RbICl2 (P63/mmc) was studied in r2SCANh+SOC, where its V/N equals 47 Å^3/atom.

A15 Cr₃Pt was studied in MS-B86bl, where its V/N equals 12 Å^3/atom. When Cr3Pt (Pm-3n) is measured, the volume is 13.08 Å³/atom (diffraction).

tetragonal RbKHgSe (I4̄m2) was studied in BEEF-vdW, where its V/N equals 37 Å^3/atom.

monoclinic BeIn₂SnAs₂P₂ (C2) (2 GPa) was studied in PBEsol, where its V/N equals 23 Å^3/atom.

Hf₂CSn MAX phase (P6₃/mmc) was studied in PET-OMat-S (machine-learned potential), where its V/N equals 18 Å^3/atom.

rhombohedral Na₄ZnAs₂ (R3̄m) was studied in PBEsol, where its V/N equals 27 Å^3/atom.

monoclinic RbNaCdO₂ (C2/m) was studied in LDA, where its V/N equals 17 Å^3/atom.

MgYNO (Pmc21) was studied in PBEsol, where its V/N equals 14 Å^3/atom.

orthorhombic ScZnGaAl (Pmmm) was studied in r²SCAN, where its V/N equals 17 Å^3/atom.

Within PBEsol, hexagonal ScAgGa (P6̄m2) is found to have a V/N of 18 Å^3/atom.

Within r²SCAN, rhombohedral FrKF₂ (R3̄m) (-1.2% isotropic strain within the (0001) plane) is found to have a V/N of 23 Å^3/atom.

Within PBEsol, monoclinic FeAsS (P2₁/c) (3 GPa) is found to have a V/N of 14 Å^3/atom. Measurements on FeAsS (P21/c) at ambient pressure find a volume of 14.62 Å³/atom (diffraction).

3R-MoSe₂ was studied in r2SCAN+rVV10, where its V/N equals 21 Å^3/atom.

rhombohedral Cd₄Zn₃S₅Te₂ (R3m) (-1% isotropic strain within the (0001) plane) was studied in HSE06, where its V/N equals 25 Å^3/atom.

Sr2F2ClBr (P4mm) was studied in PBEsol, where its V/N equals 20 Å^3/atom.

orthorhombic BaPdBi₂ (Cmcm) was studied in vdW-DF-cx, where its V/N equals 30 Å^3/atom.

hexagonal RbCuS (P6₃/mmc) was studied in LDA, where its V/N equals 22 Å^3/atom.

triclinic FrRuCl₂F₄ (P1̄) was studied in HSE12 (remark: not the ground state), where its V/N equals 24 Å^3/atom.

Within r2SCAN+SOC, trigonal ZnHg₅Se₄Te₂ (P3m1) is found to have a V/N of 30 Å^3/atom.

cubic CsK₂Sb (Fm3̄m) (-2% isotropic strain within the (001) plane) was studied in PET-OMat-S+D3(BJ) (machine-learned potential), where its V/N equals 39 Å^3/atom.

Within PBEsol, Ga4Se5S (Cm) is found to have a V/N of 26 Å^3/atom.

tetragonal Al₄AsSe₃ (I4/mmm) was studied in HSE06, where its V/N equals 19 Å^3/atom.

cubic Mg₂Sc₆C (Fm3̄m) was studied in PBEsol, where its V/N equals 21 Å^3/atom.

Within rev-vdW-DF2, primitive mixed CuAu Cu₂ZnSnSe₄ is found to have a V/N of 24 Å^3/atom. Measurements on Cu2ZnSnSe4 (I-42m) find a volume of 22.93 Å³/atom (diffraction).